{"formula": "Ta3Nb5Pt2", "sg": "#38", "xc": "r2SCAN+D3(BJ)", "cell volume per atom [Å³ per atom]": 17}
{"formula": "TaVB4", "sg": "#71", "xc": "BEEF-vdW", "cell volume per atom [Å³ per atom]": 9}
{"formula": "SrYNO", "sg": "#123", "xc": "r²SCAN", "cell volume per atom [Å³ per atom]": 16}
{"formula": "BaAu2Sb2", "sg": "#11", "xc": "TM", "cell volume per atom [Å³ per atom]": 26}
{"formula": "Cs2CoS2F", "sg": "P-3m1", "case": "+1.5% uniaxial strain along [0001]", "xc": "r2SCAN+rVV10", "cell volume per atom [Å³ per atom]": 22}
{"formula": "BiTaO4", "sg": "#141", "xc": "MS1", "cell volume per atom [Å³ per atom]": 16, "experiment": "BiTaO4 (Pnna): volume 13.72 Å³/atom (diffraction)"}
{"formula": "In2Ga4AlP7", "sg": "#44", "case": "-1% uniaxial strain along [100]", "xc": "r²SCAN", "cell volume per atom [Å³ per atom]": 22}
{"formula": "Mg3ZnO4", "sg": "#156", "case": "+1.5% biaxial strain in the (0001) plane", "xc": "GGA-PBEsol", "cell volume per atom [Å³ per atom]": 12}
{"formula": "AlBN2", "sg": "Pmn21", "case": "+2% biaxial strain in the (100) plane", "xc": "PET-OMAD-S (machine-learned potential)", "cell volume per atom [Å³ per atom]": 8}
{"formula": "CaAl2Te4", "sg": "#125", "case": "-0.5% biaxial strain in the (001) plane", "xc": "GGA-PBEsol", "cell volume per atom [Å³ per atom]": 30}
{"formula": "Cu4SiGeSe6", "sg": "#8", "xc": "r²SCAN", "cell volume per atom [Å³ per atom]": 21}
{"formula": "La2CuSi", "sg": "#47", "xc": "r2SCAN+SOC", "cell volume per atom [Å³ per atom]": 25}
{"formula": "GaIn3As4", "sg": "Pmn21", "xc": "PET-OMAD-S (machine-learned potential)", "cell volume per atom [Å³ per atom]": 27}
{"formula": "Ti3Cu4", "sg": "#139", "case": "-2% biaxial strain in the (001) plane", "xc": "HSE06", "cell volume per atom [Å³ per atom]": 14, "experiment": "unstrained Ti3Cu4 (I4/mmm): volume 13.86 Å³/atom (diffraction)"}
{"formula": "VTaSi", "sg": "#129", "xc": "TM", "cell volume per atom [Å³ per atom]": 15}
{"formula": "Y2GaN3", "sg": "#71", "xc": "r²SCAN", "cell volume per atom [Å³ per atom]": 13}
{"formula": "Sc2AsSe", "sg": "#12", "xc": "GGA-PBEsol", "cell volume per atom [Å³ per atom]": 20}
{"formula": "ZrIr2In", "sg": "#225", "xc": "r²SCAN", "cell volume per atom [Å³ per atom]": 17}
{"formula": "Sn2Ge3S2Te3", "sg": "#8", "xc": "PET-MAD-S 1.6 (machine-learned potential)", "cell volume per atom [Å³ per atom]": 27}
{"formula": "B4SbAs3", "sg": "P-43m", "xc": "r²SCAN", "cell volume per atom [Å³ per atom]": 15}
{"formula": "SrAu2Al3", "sg": "P6/mmm", "xc": "LDA", "cell volume per atom [Å³ per atom]": 19}
{"formula": "MnCo5Pt2", "sg": "#139", "xc": "SevenNet-l3i5 (machine-learned potential)", "cell volume per atom [Å³ per atom]": 12}
{"formula": "CuSnAsTe", "sg": "#160", "xc": "HSE06", "cell volume per atom [Å³ per atom]": 27}
{"formula": "Pd2CuIn", "sg": "#123", "xc": "PET-OMat-S (machine-learned potential)", "cell volume per atom [Å³ per atom]": 16}
{"formula": "Mg2ScPd2", "sg": "C2/m", "case": "-0.8% uniaxial strain along [001]", "xc": "r²SCAN", "cell volume per atom [Å³ per atom]": 18}
{"formula": "Ba2ZnSeO6", "sg": "Fm-3m", "xc": "mBEEF", "cell volume per atom [Å³ per atom]": 13}
{"formula": "GaAlTe3", "sg": "#9", "xc": "HSE06", "cell volume per atom [Å³ per atom]": 32}
{"formula": "Ag2ZnSiS2Se2", "sg": "#5", "xc": "r²SCAN", "cell volume per atom [Å³ per atom]": 22}
{"formula": "ScGaAl2N4", "sg": "#65", "case": "-1% biaxial strain in the (100) plane", "xc": "r²SCAN", "cell volume per atom [Å³ per atom]": 9}
{"formula": "CaLiSn", "sg": "I4/mmm", "xc": "HSE06", "cell volume per atom [Å³ per atom]": 26}
{"formula": "FrCsAt2", "sg": "P4/mmm", "xc": "optB86b-vdW", "cell volume per atom [Å³ per atom]": 51}
{"formula": "Ta2Si", "sg": "#194", "xc": "vdW-DF3-opt2", "cell volume per atom [Å³ per atom]": 16}